DFT results

formula & space group & system & method & remark & result & experiment \\
\hline
Bi2Se2Te & #160 & - & PET-OMat-S+D3(BJ) (machine-learned potential) & - & volume 30.0 Å^3/atom & Bi2Se2Te (R-3m): volume 29.43 Å³/atom (diffraction) \\
Cu2RhTi2Al & #139 & - & MACE-MPA-0 (machine-learned potential) & - & Debye temperature from elastic constants 365.6 K & - \\
cristobalite-like GeSe2 & I-42d & Zn substituting for Ge, 25% Zn & DFT-LDA & - & theoretical largest E_g near the Fermi energy 0.654 eV; theoretical HOMO-LUMO energy gap ΔE_HL 0.654 eV & undoped GeSe2 (amorphous): optical gap 2.2 eV (optical absorption) \\
Ti2C & #141 & substitutional O on the C site, 1 out of 8 & DFT (PBEsol) & - & substitution energy -3.47 eV & - \\
Zr6RhSb2 & P31m & Pb substituting for Sb, 1 in 6 & DFT (PBEsol) & - & substitution energy 1.41 eV & - \\
Cs4KNaAs2 & #187 & - & MS1 & doubtful: it includes the strain energy of another functional's geometry & E_f -0.32 eV atom⁻¹ & - \\
AgCd2GaO4 & #121 & - & DFT-LDA & doubtful: it includes the strain energy of another functional's geometry & E_f -1.19 eV atom⁻¹ & - \\
rocksaline MgMoN2 & - & substitutional Sn on the Mo site, 1 out of 8 & DFT-LDA & - & substitution energy 6.45 eV & - \\
Hf5ZrCo2 & #8 & - & r2SCAN+rVV10 & - & volume 19.0 Å^3/atom & - \\
orthorhombic SiS2 & #72 & substitutional C on the S site, 1 out of 24 & DFT-LDA & - & theoretical HOMO-LUMO energy gap ΔE_HL 1.037 eV & - \\
Ga5Al2Sb7 & Cm & In substituting for Ga (site 5 of 5), 1 in 15 & HSE06 hybrid DFT & - & substitution energy 0.14 eV & - \\
MnCo2Al & Fm-3m & (110) surface, 9.9 Å film & BEEF-vdW & doubtful: it includes the strain energy of another functional's geometry & surface energy γ 2.48 J/m2 & - \\
Sr2CoOsO6 & #87 & neutral Co vacancy, 40-atom simulation cell & BEEF-vdW & - & electronic DOS in a window of about ±0.4 eV centered on the Fermi energy 0.571 states/eV per atom; spin polarization ratio near the Fermi energy 12.22 %; total magnetic moment per cell 13.28 μ_B; highest spin moment of any atom 2.626 μ_B & - \\
VMn3Te8 & - & 2D slab & BEEF-vdW & - & electronic DOS in a window of about ±0.4 eV centered on the Fermi energy 0.528 states/eV per atom; spin polarization ratio near the Fermi energy 39.82 %; highest spin moment of any atom 3.215 μ_B & - \\
Nb3WC4 & #166 & (11-20) surface, 7.8 Å thin film & r2SCAN meta-GGA & - & electronic DOS in a window of about ±0.2 eV centered on the Fermi energy 0.472 states/eV per atom & - \\
In3Ga3Se5Te & #156 & - & r2SCAN+D4 & - & theoretical largest E_g near the Fermi energy 0.719 eV; theoretical HOMO-LUMO energy gap ΔE_HL 0.719 eV & - \\